| Crystal | Symmetry | Case | Theory | Remark | Volume per atom [Å³/atom] | lab value |
|---|---|---|---|---|---|---|
| V2MoC2 | #36 | - | r²SCAN | - | 10.3 | - |
| GaSH | #38 | - | SevenNet-0+D3(BJ) (machine-learned potential) | doubtful: it relaxed to a cell whose proportions differ from the given one's by over 8% | 17.8 | - |
| Ge5SnS5Se | #156 | at 1.5 GPa | LDA | - | 19.5 | - |
| S | P21/c | -1% biaxial strain in the (010) plane | r2SCAN+D3(BJ) | - | 24.1 | unstrained S (P21/c): volume 26.50 Å³/atom (diffraction) |
| CoNi4Al5 | #156 | at 2 GPa | r2SCAN+rVV10 | - | 12.3 | - |
| ScAuAl | P-62m | - | HSE12s | - | 18.4 | - |
| rutile-type IrO2 | - | - | HSE06 | - | 10.4 | volume 10.68 Å³/atom (diffraction) |
| HfSn3O8 | #3 | at 3 GPa | r²SCAN | - | 11.8 | - |
| Pt2Pb3 | #164 | - | PET-OMat-S (machine-learned potential) | - | 25.3 | - |
| RhCo3Ni2Ga6 | #139 | (110) biaxial strain, ε = -1.5% | PBEsol | - | 12.0 | - |
| CuAuAgSn2 | #156 | - | PBEsol | - | 19.9 | - |
| Ba2AlGaSn2H2 | #156 | uniaxial strain ∥ [0001]: +2.25% | r²SCAN | - | 24.7 | - |
| WAs | #62 | (001) biaxial strain, ε = +1% | CHGNet 0.3.0 (machine-learned potential) | - | 16.8 | - |
| AcInOSe2 | #129 | - | r²SCAN | - | 24.4 | - |
| ZnGeO3 | R32 | - | SevenNet-l3i5 (machine-learned potential) | - | 10.2 | - |
| Zr2V2B3 | C2/m | -1% biaxial strain in the (010) plane | MACE-MPA-0 (machine-learned potential) | - | 13.6 | - |
| Li4SiGeS6 | #8 | (001) biaxial strain, ε = +3% | PET-MAD-S 1.6 (machine-learned potential) | - | 20.6 | - |
| In2Ga3AlAs6 | #21 | (001) biaxial strain, ε = +3% | PBEsol | - | 25.2 | - |
| HfZn3AlGa2 | #15 | - | r²SCAN | - | 17.7 | - |
| Nb2MoO8 | #35 | - | PET-MAD-S 1.6 (machine-learned potential) | - | 14.0 | - |
| C6H5N3OS | #4 | at 4 GPa | r2SCAN+D3(BJ) | - | 8.7 | C6H5N3OS (P21) at ambient pressure: volume 10.86 Å³/atom (diffraction) |
| Ag2Cu5 | #139 | initial space group: Immm | EAM (force field) | doubtful: it relaxed to a cell whose proportions differ from the given one's by over 8% | 13.3 | - |
| HfTaW2C4 | #12 | (001) biaxial strain, ε = +0.8% | PBEsol | - | 11.0 | - |
| CuInSi2O6 | #146 | - | PET-MAD-S 1.6+D3(BJ) (machine-learned potential) | - | 9.6 | - |
| WRhNiAg | #99 | - | PBEsol | - | 13.9 | - |
| WZnAl2 | #25 | - | PBEsol | - | 14.9 | - |
| HfZrVSe6 | #146 | - | rev-vdW-DF2 | - | 23.2 | - |
| rutile GeO2 | P42/mnm | - | rigid-ion Morse (force field) | - | 9.4 | volume 9.23 Å³/atom (diffraction) |
| TaZnIn2 | #123 | - | r²SCAN | - | 18.7 | - |
| MoNi7 | #225 | - | TM | doubtful | 11.0 | - |
| Zr4Ir2Co | R-3m | - | PET-OMat-S (machine-learned potential) | - | 19.3 | - |
| Ta3Nb4Rh6 | R-3m | - | PET-OMat-S (machine-learned potential) | - | 16.4 | - |